RPBE run on hexagonal NiCo3 in P6_3/mmc, (0001) surface plane, slab: large finished: RPBE adsorption energy of OH = -0.17 eV, RPBE adsorption energy of NH3 = -0.45 eV, difference in adsorption energies ΔΔE_ads(OH − NH3) at the RPBE level = 0.28 eV
r2SCAN run on orthorhombic NiAgF3 in Pnma finished: site magnetic moment (max.) = 1.69 μ_B, saturation magnetisation μ_0M_s = 0.00 T, energy by which FM order is favored over the best competing order = -82 meV per magnetic atom
LDA against the same mixture relaxed again run on BaIrSi3 in I4mm, compare: mixture finished: ΔE_LDA vs. competing-phase mixture = -31 meV/atom
RPBE run on hexagonal Hf3Li2N4 in P6_3/mmc, (0001) surface plane, slab: large finished: RPBE adsorption energy of CO = -0.35 eV
r2SCAN run on L21 AlTiRu2 finished: net magnetic moment μ = 0.00 Bohr magnetons per atom
HSE06 run on cubic CdSe in Pa-3 finished: calculated min. direct gap = 0.84 eV, calculated band-gap energy (incl. SOC) = 0.72 eV; vs experimental value: CdSe (P63mc): band gap 1.7 eV (bulk); CdSe (phase not stated): band gap 1.8 eV (300 K, direct; wurtzite or zinc blende not distinguished)
r2SCAN+rVV10 run on orthorhombic Tc3Ge2As in Pnma finished: V/N = 15.1 Å³/atom
r2SCAN run on LaSbI6 in P1 finished: E_f = -1.05 eV per atom
r2SCAN+U run on monoclinic Ti4ScCuO10 in C2/m finished: E_f = -3.10 eV per atom
r2SCAN run on orthorhombic SeO2 in Pbcm finished: high-frequency dielectric constant ε∞ (r2SCAN) = 3.70
r2SCAN run on tetragonal RhNaSi in P4/nmm finished: highest Γ-point phonon frequency without LO–TO splitting = 350 cm⁻¹
r2SCAN run on tetragonal Mg14GdLiSe16 in I4/mmm (remark: the magnetic order is undecided) finished: net magnetic moment μ = 0.03 Bohr magnetons per atom
a learned potential, on a structure that the potential relaxed and DFT didn't run on trigonal Ag49GeBi29 in P3 finished: volume of the MLFF-optimized structure without DFT optimization = 23.60 Å³/atom, MLFF formation energy E_form of the MLFF-optimised structure without DFT re-optimisation = 0.047 eV per atom, ΔE_MLIP vs. competing phases (MLIP-relaxed, not DFT-relaxed) = 47 meV/atom
r2SCAN run on rhombohedral Pt3Ru in R-3m finished: net magnetic moment μ = 0.00 Bohr magnetons per atom
r2SCAN+rVV10 run on orthorhombic NbAgK2S4 in Fddd finished: electron effective mass = 2.59 m_0
r2SCAN run on rhombohedral RbScC2O6 in R-3 finished: compression modulus = 47 GPa
r2SCAN run on tetragonal Co2NaAs2 in I4/mmm finished: E_f = -0.30 eV per atom
r2SCAN run on Li2PdPtIn in R3m finished: E_f = -0.56 eV per atom
r2SCAN+rVV10 run on monoclinic In3Sc7S12 in C2/c finished: crystal elongation from the Wulff construction = 1.03, flatness of the Wulff construction = 2.88, surface area fraction of the dominant form on the equilibrium crystal shape = 62 %, weighted surface energy of the Wulff shape = 0.44 J/m2, nanoparticle formation energy (size 5 nm) = -1.740 eV per atom, sphericity of the Wulff shape = 0.72
r2SCAN run on orthorhombic Ca2GeO4 in Pbam, (011) surface plane finished: E_surf = 0.87 J/m2
r2SCAN run on tetragonal HgPt8BaSi8 in P4/m finished: crystallographic density Dx = 10.83 g/cm3, decomposition energy ΔEd (compound minus competing phases) = 18 meV/atom, cohesion energy = 5.47 eV per atom, DOS at EF = 0.24 per eV per atom
PBEsol run on cubic IrZrLiSi in F-43m finished: compression modulus = 171 GPa
PBEsol ΔSCF, scaled to measurement run on monoclinic Al2Mg2Ba2Li2GeSiN8 in C2 finished: predicted lowest Ce³⁺ 4f → 5d excitation energy = 2.23 eV
r2SCAN run on tetragonal SnPO4F in P4/n finished: compression modulus = 86 GPa
r2SCAN+rVV10 run on Tl3PO4 in P63, (10-10) surface finished: ionization potential = 5.30 eV
r2SCAN run on cubic PtMo3N in Pm-3m finished: net magnetic moment μ = 0.00 Bohr magnetons per atom
r2SCAN+U run on triclinic V3O5 in P-1 finished: compression modulus = 211 GPa; vs experimental value: V3O5 (P2/c): bulk modulus 269 GPa (single crystal, isothermal, linear PV fit, diamond anvil cell XRD)
r2SCAN run on rhombohedral Hf3Sc2B2C4 in R-3m finished: crystallographic density Dx = 8.79 g/cm3, decomposition energy ΔEd (compound minus competing phases) = 43 meV/atom, cohesion energy = 7.27 eV per atom, DOS at EF = 0.23 per eV per atom
PBEsol run on scheelite-type LuVO4 in I41/a finished: calculated band gap = 2.55 eV; vs experimental value: LuVO4 (I41/amd): band gap 3.8 eV (single crystal)
HSE06 run on monoclinic Ga2ZnCaBaGeO8 in Pc finished: calculated min. direct gap = 4.73 eV
r2SCAN run on SmAg2In in Fm-3m finished: rigidity modulus = 27 GPa, elastic modulus (E) = 73 GPa
r2SCAN run on tetragonal Nb2Cd2O7 in I-42d, (112) surface plane (remark: may be polar) finished: E_surf = 1.13 J/m2